DFT results

ordered Hg₀.₂Zn₀.₈Se₀.₄Te₀.₆ (R3m, No. 160) by HSE06 => V/N 27.8 A^3/atom
In₂Ti₂O₇ (C2/m, No. 12), -1% equibiaxial strain in (001) by optB88-vdW => V/N 14.0 A^3/atom
Te₃SeO₈ (C2, No. 5), pressurized to 2 GPa by r2SCAN+D3(BJ)-ATM => V/N 13.9 A^3/atom; vs experimental value: Te3SeO8 (P-1) at ambient pressure: volume 14.64 Å³/atom (diffraction)
C (Fd3̄m, No. 227), +1.2% strain applied along the [111] axis by SCC-DFTB (tight binding) => V/N 5.7 A^3/atom; vs experimental value: unstrained C (Fd-3m): volume 5.67 Å³/atom (diffraction)
In₂SiSTe₂ (P3m1, No. 156) by LDA (remark: doubtful: it relaxed to a cell whose proportions differ from the given one's by over 8%) => V/N 24.4 A^3/atom
HgPb₂ICl₃ (Cm, No. 8) by MACE-MPA-0 (machine-learned potential) (remark: doubtful: it relaxed to a cell whose proportions differ from the given one's by over 8%) => V/N 43.0 A^3/atom
Zr₂Ti₃VO₂ (Imm2, No. 44) by PET-OMat-S (machine-learned potential) => V/N 15.0 A^3/atom
LiBaAs (P6̄m2, No. 187) by r2SCAN+D3(BJ) => V/N 26.8 A^3/atom
RhCuAl₃ (I4mm, No. 107) by PBEsol => V/N 13.8 A^3/atom
YInSe₂ (R3̄m, No. 166) by r2SCAN => V/N 28.6 A^3/atom
ordered Cd₀.₂₅Zn₀.₇₅S (Amm2, No. 38) by PBEsol => V/N 20.5 A^3/atom
MgGa₂GeN₄ (I4̄2m, No. 121) by LDA => V/N 11.3 A^3/atom
HgZn3S4 (Cm), at 1 GPa by PBEsol+D3(BJ) => V/N 19.8 A^3/atom
Ba2MgPd (R3m) by optB88-vdW => V/N 39.2 A^3/atom
Ba₂SrIn₂AsP₃ (Cm, No. 8) by HSE06 => V/N 28.7 A^3/atom
PdPt₂Bi₂ (R3̄m, No. 166), -2% equibiaxial strain in (0001) by PBEsol => V/N 20.6 A^3/atom